Computed values

According to PBE, SnZr2N4 (No. 74) has an enthalpy of formation of -0.86 eV/atom.
At the r2SCAN level, ordered Hf0.5Ti0.5N (No. 164) shows a volumetric mass density of 9.988 g/cc, an average nearest-neighbor distance ⟨d_NN⟩ of 2.188 Å, an a-axis lattice constant of 3.043 Å, a c-axis lattice parameter of 10.55 Å and an avg. NN distance at the Ti site (6 neighbors) of 2.169 Å.
At the PBEsol level, epsilon-tantalum nitride (No. 189) (ε_biax = +3% in the (0001) plane) shows an E_strain of 40.95 meV per atom and a mean in-plane stress (negative in compression) of 18.95 GPa.
According to PBEsol, Ti7Ag3Al4 (P4mm) (on the lattice of Ti7Cu3Al4) has a calculated electronic band gap of 0.00 eV.
At the PBE level, tantala (No. 65) shows a ΔE (vs. I4/mmm phase) of -109.7 meV per atom.
According to PET-OMat-S (machine-learned potential), CdBeSSe (No. 160) has a lowest ω_opt(Γ) (< 0 if imaginary) of 83.49 1/cm.
At the r2SCAN level, TaMo3 (R-3m) shows an enthalpy of formation of -0.10 eV/atom.
At the rev-vdW-DF2 level, ordered W0.5Mo0.5S2 (No. 187) (at 4.5 gigapascals) shows a calculated minimum direct energy gap of 1.611 eV. Measurements on W0.5Mo0.5S2 (alloy, P63/mmc) at ambient pressure find a smallest direct gap of 1.85 eV (photoluminescence).
According to HSEsol, a 2D sheet of Cu2WS2Se2 (in-plane ε_xx = ε_yy = -0.8%) (remark: doubtful: the step to a band edge, which was taken from another method's bands, may not hold here) has an E_vac − E_VBM of 6.31 eV.
At the PBE level, Li2SbOF5 (No. 144) (ε_biax = -0.8% in the (0001) plane) shows an a-axis lattice constant of 5.051 Å, a c-axis lattice parameter of 13.91 Å, a volumetric mass density of 3.998 g/cc, an average nearest-neighbor distance ⟨d_NN⟩ of 1.933 Å, a shortest O nearest-neighbour distance of 1.852 Å and a distance from O to its farthest first-shell neighbor of 1.903 Å.
According to PBEsol, a 2D sheet of In6Se5S (uniaxial strain of +2% parallel to the shortest primitive vector) (remark: doubtful) has an E_vac − E_VBM of 6.02 eV.
According to HSE03, InGaPAs (No. 25) has a calculated electronic band gap of 0.70 eV.
At the PBE level, SnPbGe2 (R3m) shows an electronic DOS in a window of about ±0.2 eV centered on the Fermi energy of 0.130 states/eV per atom.
According to r2SCAN, ReCrO4 (C2/m) has a net magnetic moment μ of 0.47 μB per atom.
At the PBEsol level, LiCo2O4 (No. 74) (remark: not the ground state; doubtful) shows a highest spin magnetic moment among all atomic sites of 2.162 μ_B.
At the rigid-ion Morse (force field) level, ordered Mg0.5Zn0.5O (No. 156) (ε_biax = +1% in the (0001) plane) shows an E_strain of 1.019 meV per atom and a mean in-plane stress (negative in compression) of 1.324 GPa.
According to PET-OMAD-S (machine-learned potential), Re2MoO9 (No. 65) has a polycrystalline shear modulus in the Voigt-Reuss-Hill approximation of 111.6 GPa and a modulus of elasticity (Hill average) of 277.6 GPa.
According to PBEsol, RhCu (No. 194) (lattice parameters set to CoCu values) has an average band velocity magnitude at E_F of 3.207 10⁵ m/s and a highest spin magnetic moment among all atomic sites of 0.000 μ_B.
According to optB88-vdW, WNbCrN3 (No. 44) has a net magnetic moment μ of 0.46 μB per atom.
At the PBEsol level, copper iron selenide (No. 111) (ε_biax = -3% in the (001) plane) shows a calculated electronic band gap of 0.00 eV.
At the MACE-MPA-0 (machine-learned potential) level, Ni6SbS2 (No. 107) shows a C44 of 44.40 GPa.
At the r2SCAN level, PbRuO4 (Cmmm) shows an electronic DOS in a window of about ±0.4 eV centered on the Fermi energy of 0.197 states/eV per atom and a highest spin magnetic moment among all atomic sites of 1.583 μ_B.
At the PBE level, Cs2WI6 (No. 225) shows a V/N of 45.8 Å3/atom.
At the PBEsol level, gupeiite (triiron silicide) shows a volumetric mass density of 7.681 g/cc, an average nearest-neighbor distance ⟨d_NN⟩ of 2.395 Å, an a-axis lattice constant of 5.531 Å and an avg. NN distance at the Si site (8 neighbors) of 2.395 Å. In experiments on Fe3Si (Fm-3m), the density is 7.15 g/cm³ (gupeiite) and a = 5.67 Å (gupeiite).